Simulation summary

Calculations on tetragonal zircon BiVO4 [I4_1/amd, #141] with r2SCANh, Reuss's bound, as under hydrostatic pressure yield a compression modulus of 124 GPa. Experimentally, BiVO4 (C2/c) has a bulk modulus of 150 GPa.

Calculations on Ba2GaSe4 [P2_1/c, #14] with revPBE+D3 yield a formation energy of -1.46 eV per atom.

Calculations on defect chalcopyrite ZnGa2Se4 (on the r2SCAN structure) with r2SCAN0 yield a computed smallest valence-to-conduction band separation at the same k-point of 3.46 eV. Experiment gives ZnGa2Se4 (I-4) a band gap of 2.2 eV (defect chalcopyrite, 298 K, approximate).

Calculations on sphene (CaTiSiO5) [C2/c, #15] with r2SCAN0 yield a compression modulus of 146 GPa. As measured, CaTiSiO5 (C2/c) has a bulk modulus of 131.4 GPa (titanite A2/a, isothermal, high-pressure A2/a phase, fit to data above 3.6 GPa, K' fixed at 4, high-pressure X-ray diffraction).

Calculations on SmBiW2O9 [Pnma] with optB88-vdW yield a formation energy of -2.55 eV per atom.

Calculations on MnSn2 [I4/mcm, #140] with rVV10 yield a formation energy of 0.08 eV per atom. Experiment gives it a formation enthalpy of -27.4 kJ/mol (tetragonal, 298 K).

Calculations on YCrO4 [I4_1/amd, #141] with DFT (PBE) yield a formation energy of -2.64 eV per atom.

Calculations on NaNO2 [Imm2, #44] with PBE0, Reuss's bound, as under hydrostatic pressure yield a compression modulus of 25 GPa. In the lab, it shows a bulk modulus of 21.9 GPa (single crystal, diamond-anvil single-crystal XRD).

Calculations on YAu3 [Pmmn, #59] with optB86b-vdW yield a formation energy of -0.76 eV per atom.

Calculations on berthierite (FeSb2S4) [Pnma] with DFT (r2SCAN) yield a cohesive energy of 3.41 eV per atom.

With DFT (LDA), we obtain for AlB2-type CrB2 [P6/mmm, #191] a length of lattice vector a of 2.952 Å and a unit cell dimension c of 2.850 Å. In experiments on it, a = 2.97, c = 3.074 Å (AlB2 type).

Calculations on CdCl2-type MnCl2 with B3LYP (remark: it relaxed far from the starting structure) yield a length of lattice vector a of 3.777 Å and a unit cell dimension c of 26.395 Å. In the lab, it shows a = 3.711 Å (hexagonal).

Calculations on livingstonite HgSb4S8 with revPBE+D3 yield a clamped-ion dielectric permittivity ε(∞) of 13.6. Experimentally, HgSb4S8 (C2/c) has an electronic permittivity of 7 (livingstonite, 295 K).

With DFT (r2SCAN), we obtain for NiCr2O4 [Fd-3m] a computed band gap of 1.12 eV. In the lab, NiCr2O4 (Fd-3m) shows an optical gap of 1.8 eV (spinel, ceramic, 298 K, UV-Vis absorption).

Calculations on InPS4 [I-4] with r2SCAN+rVV10 yield a length of lattice vector a of 5.653 Å and a unit cell dimension c of 9.027 Å. In the lab, InPS4 (I-4) shows a = 5.59 Å (tetragonal).

Calculations on rock-salt NaCl [Fm-3m] (on the r2SCAN structure) with G₀W₀@PBE yield a computed smallest valence-to-conduction band separation at the same k-point of 8.19 eV. In experiments on NaCl (Fm-3m), the band gap is 8.97 eV.

With r2SCAN+D4, we obtain for skutterudite IrSb3 a computed band gap of 0.40 eV.

Calculations on tetragonal PbTiO3 [P4mm] with PBE0 yield a mean atomic volume of 13.5 A^3/atom. In experiments on it, the volume is 12.62 Å³/atom (298 K, diffraction).

With DFT (r2SCAN), we obtain for diamond-cubic Ge [Fd-3m, #227] a clamped-ion dielectric permittivity ε(∞) of 17.5. In the lab, Ge (Fd-3m) shows an electronic permittivity of 16 (cubic).

With PBE+D3, we obtain for cubic Na2MoO4 a mean atomic volume of 13.4 A^3/atom. In the lab, it shows a volume of 13.50 Å³/atom (298 K, diffraction).

With rev-vdW-DF2, we obtain for rock-salt CoO (remark: the mean of the levels into which its lower symmetry splits it; the same as its TO mode, since it is a metal in this method) a longitudinal-optical (LO) phonon frequency at the Brillouin zone center of 360 cm⁻¹. Experimentally, it has a zone-centre LO phonon of 520 cm⁻¹ (rock-salt, neutron scattering).

Calculations on ZrSnS3 [Pnma, #62] with vdW-DF-cx yield a length of lattice vector a of 9.142 Å, a b-axis lattice constant of 3.703 Å and a unit cell dimension c of 13.678 Å. When it is measured, a = 9.188, b = 3.717, c = 13.839 Å (diffraction, on the paper's own axes).

With OFR2, we obtain for B2 RuAl an elastic stiffness constant C33 of 339 GPa, an elastic stiffness constant C44 of 133 GPa and an elastic stiffness constant C66 of 133 GPa.

With AFQMC, we obtain for cotunnite-type SnCl2 (on the r2SCAN+rVV10 structure) a cohesive energy of 3.26 eV per atom. Experimentally, it has a cohesive energy of 870.6 kJ/mol, or 3.008 eV per atom (enthalpy of atomisation at 298.15 K).